Computed values

According to SevenNet-0 (machine-learned potential), lanthanum borate [Pnma, no. 62] (6 GPa) (remark: without LO-TO splitting) has an ω_max(Γ) of 1355 cm-1.

According to vdW-DF-C09, LuGe2TaO6 [Fm-3m, no. 225] (remark: doubtful: it includes the strain energy of another functional's geometry) has an E_form of -2.18 eV per atom.

According to DFT (LDA), YAg [Pm-3m, no. 221] has a density of electronic states g(E) within roughly 0.2 eV on either side of the Fermi level of 0.662 states/eV per atom and an average Fermi velocity of 5.417 10⁵ m/s.

According to MACE-MPA-0+D3(BJ) (machine-learned potential), 1T-tin diselenide [P-3m1, no. 164] (shear strain of +4.5% between the [1-100] and [11-20] directions) has a wavenumber of the lowest-lying optical phonon at the Brillouin zone centre (negative if imaginary) of 116.7 cm-1.

According to PET-OMAD-S (machine-learned potential), body-centered cubic silicon [Im-3m, no. 229] (remark: doubtful: it includes the strain energy of another functional's geometry) has a ΔE (vs. Pm-3m phase) of 138.6 meV atom⁻¹.

According to MACE-MPA-0 (machine-learned potential), Mg2ZnO3 [P63mc, no. 186] has an energy relative to the P3m1 ordering with 33% unlike pairs of 0.084 meV atom⁻¹.

At the DFT-PBEsol level, rock-salt NbC [Fm-3m] shows an elastic stiffness c44 of 175.5 GPa, a VRH Poisson's ratio of 0.226, a longitudinal sound velocity v_l (polycrystalline) of 8.824 km/s, a polycrystalline transverse sound velocity of 5.248 km/s and a Debye temperature derived from elastic moduli of 773.6 K. In experiments on it, the C44 is 150 GPa (rock salt, single crystal), the Poisson's ratio is 0.22 (298 K) and the Debye temperature is 742 K (from elastic constants, per gram-atom of alloy).

At the DFT-PBEsol level, 3R-copper indium oxide (biaxial ε_∥ = +1.5%, (11-20) plane) shows a unit-cell edge length a of 3.334 Å, a c-axis length of 17.52 Å, a density ρ of 6.310 g/cm^3, a nearest-neighbor distance averaged over all atoms of 1.925 Å, a smallest first-neighbour distance of indium of 2.187 Å and a first-shell In bond distance (max.) of 2.213 Å. Experiment gives unstrained CuInO2 (3-layer polytype, R-3m) a = 3.29, c = 17.39 Å (powder).

At the DFT-PBE level, CdGeAs2 [Aem2] shows a density ρ of 5.253 g/cm^3, a nearest-neighbor distance averaged over all atoms of 2.503 Å, a unit-cell edge length a of 8.510 Å, a b-axis length of 8.485 Å and a c-axis length of 11.73 Å. In the lab, CdGeAs2 (I-42d) shows a density of 5.6 g/cm³ (crystalline state).

At the DFT-PBEsol level, TaNb3S8 [P2/m] (+0.75% biaxial strain in the (001) plane) shows a cell volume per atom of 19.0 A^3/atom.

At the hybrid DFT (HSE06) level, a sheet of TiSSe shows an E_vac − E_CBM of 5.43 eV.

According to DFT-PBEsol, Cs2TlNiF6 [Fm-3m, no. 225] has a density of electronic states g(E) within roughly 0.2 eV on either side of the Fermi level of 0.218 states/eV per atom, a near-E_F spin polarization of 99.95 % and a highest spin magnetic moment among all atomic sites of 0.966 Bohr magnetons.

According to PBE0@PBE, GeHf2N4 [I-42d, no. 122] has a calculated minimum direct band gap of 3.548 eV.

At the PET-MAD-S 1.6 (machine-learned potential) level, Nb2CN [R-3m] (+0.8% uniaxial strain along [0001]) (remark: without LO-TO splitting) shows an ω_max(Γ) of 610 cm-1.

According to PET-OMat-S (machine-learned potential), In3B2As5 [R3m] has a Hill shear modulus of 25.91 GPa, a polycrystalline Young's modulus (Hill) of 68.09 GPa, a VRH Poisson's ratio of 0.314, a calculated Vickers hardness (empirical relation) of 3.913 GPa, a longitudinal sound velocity v_l (polycrystalline) of 4.223 km/s and a polycrystalline transverse sound velocity of 2.200 km/s.

According to DFT (LDA), SnGeBi2S5 [R3m, no. 160] has a density of electronic states g(E) within roughly 0.2 eV on either side of the Fermi level of 0.134 states/eV per atom.

According to r²SCAN+rVV10, Sc2InGaS6 [Cm, no. 8] (biaxial ε_∥ = -2%, (001) plane) has a direction-averaged hole mass m_h (harmonic mean) of 0.650 m_0.

According to DFT-PBE, hexagonal potassium antimonide (1 GPa) has a calculated minimum direct band gap of 0.569 eV. As measured, K3Sb (hexagonal, P63/mmc) has a band gap of 1.1 eV (n-type photocathode).

According to PBE+rVV10L, CrMoCN [P3m1, no. 156] (biaxial ε_∥ = +2%, (0001) plane) has a density of states at the Fermi energy of 0.679 states/eV per atom, an average Fermi velocity of 2.262 10⁵ m/s, a near-E_F spin polarization of 44.67 % and a highest spin magnetic moment among all atomic sites of 1.088 Bohr magnetons.

According to DFT-PBE, RuNi3Si8 [R-3m, no. 166] has a density ρ of 5.017 g/cm^3, a nearest-neighbor distance averaged over all atoms of 2.361 Å, a unit-cell edge length a of 3.873 Å, a c-axis length of 38.36 Å and a ⟨d⟩ from the Ru site to its 8 NNs of 2.425 Å.

According to r²SCAN+rVV10, ScCu2 [I4/mmm] has a density of electronic states g(E) within roughly 0.2 eV on either side of the Fermi level of 0.352 states/eV per atom and an average Fermi velocity of 5.363 10⁵ m/s.

According to rev-vdW-DF2, Ga2MnGeTe5 [P3m1, no. 156] has a cell volume per atom of 26.5 A^3/atom.

At the PBEsol+D3(BJ) level, CaBiS2F [P4/nmm, no. 129] shows an E_form of -1.98 eV per atom.

According to DFT-PBEsol, Cr3SnO8 [C2/m] (at 3 GPa) has a magnetic moment per atom of 0.50 μB/atom.

At the DFT-PBE level, Fe2PI [P-6m2] shows a density of electronic states g(E) within roughly 0.2 eV on either side of the Fermi level of 0.873 states/eV per atom, an average Fermi velocity of 2.253 10⁵ m/s, a near-E_F spin polarization of -44.37 % and a highest spin magnetic moment among all atomic sites of 1.845 Bohr magnetons.

At the DFT-PBEsol level, ZrTi2NbSi8 [Pmm2] shows a density of electronic states g(E) within roughly 0.4 eV on either side of the Fermi level of 0.354 states/eV per atom.

According to PET-OMat-S (machine-learned potential), Fe3CoB4 [Pm, no. 6] (remark: without LO-TO splitting) has an ω_max(Γ) of 745 cm-1.

According to PBE+D3, 2H delafossite AuAlO2 (biaxial ε_∥ = -0.5%, (0001) plane) has a calculated minimum direct band gap of 1.839 eV.

According to GFN1-xTB (tight binding), ZrSi5N8 [I-4, no. 82] (biaxial ε_∥ = -1.5%, (001) plane) has an effective mass of electrons of 3.88 m_0.

According to DFT-PBEsol, La2YLuO6 [P3m1, no. 156] has a calculated minimum direct band gap of 4.188 eV.

According to hybrid DFT (HSE06), a two-dimensional crystal of lead(II) oxide has an ionization potential of 5.32 eV.

At the rigid-ion Morse (force field) level, SnSiO4 [F222] shows a cell volume per atom of 18.2 A^3/atom.